DFT results

At the PBEsol ΔSCF, scaled to measurement level, La3YO6 in R-3 shows a predicted lowest Ce³⁺ 4f → 5d excitation energy of 3.23 eV.

At the r2SCAN level, Ca3AlTi2Si3O14F in P-1 shows a net magnetic moment μ of 0.00 μB/atom.

At the r2SCAN level, Fe3Co4Ge2 in P-3m1 shows a maximum local magnetic moment of 3.06 μB, a J_s of 1.62 T, a magnitude of the spin polarization at the Fermi level of 41 % and an energy change from FM to the most stable non-FM ordering of 104 meV per magnetic atom.

At the r2SCAN level, CsRu2S2 in I4/mmm shows a shear elastic modulus of 43 GPa and an elastic modulus of 108 GPa.

At the HSE06 level, ordered LaIn0.125Ga0.875O3 in P-1 shows an E_form of -2.76 eV/atom.

According to HSE06+D3, wurtzite AlN in P63mc has a computed bandgap of 5.83 eV. Measurements on it find a band gap of 6.2 eV (wurtzite, 300 K, direct).

At the r2SCAN level, the Mg2Au3 (110) surface in I4/mmm shows a surface energy σ of 0.82 J/m^2.

According to a search for surface states (r2SCAN), chalcopyrite CuAlSe2 in I-42d (remark: may differ on a face or cut of like energy) has a computed in-gap extent of unoccupied surface states below the bulk CBM of 0.00 eV, a computed energy by which filled surface states extend into the bandgap of 0.00 eV and a computed total extent of surface states into the band gap of 0.00 eV.

According to r2SCAN, strontium magnesium fluoride in Cmc2_1 has a net magnetic moment μ of 0.00 μB/atom.

According to r2SCAN+rVV10, AgInGeSe4 in I-4 has a net magnetic moment μ of 0.00 μB/atom.

According to HSE06, TlLa2CuW4O16 in P1 has an E_form of -2.33 eV/atom.

According to r2SCAN, against HSE06's band edges, Au_i in Al4GeO8 in C2/m has a donor depth below E_c of 1.15 eV, a distance of the deepest charge transition level from the closer band edge of 1.40 eV and an E_A − E_V of 4.80 eV.

According to r2SCAN, the (102) surface of DyNi2P2 in I4/mmm (no spin) has a surface energy σ of 1.30 J/m^2.

At the r2SCAN+rVV10 level, Pb4CrSn11Te16 in I4/mmm shows a computed bandgap of 0.00 eV.

According to r2SCAN+rVV10, BaTe2O6 in Cmcm has a ρ of 6.24 g/cm³, a formation energy ΔE_cp relative to the most competing phases of -27 meV atom⁻¹ and a cohesive energy E_c of 4.45 eV/atom.

At the learned potential, on a structure that it relaxed and DFT didn't level, the ErNiGa2 (130) surface in Cmcm shows an E_ads(H) from an ML potential on its own relaxed geometry without DFT relaxation of -0.51 eV, a CO adsorption energy from a machine learning potential (structure relaxed with that potential, not DFT) of -1.46 eV and a H adsorption energy minus CO adsorption energy from a machine-learned potential (geometry optimised with that potential, not DFT) of 0.96 eV.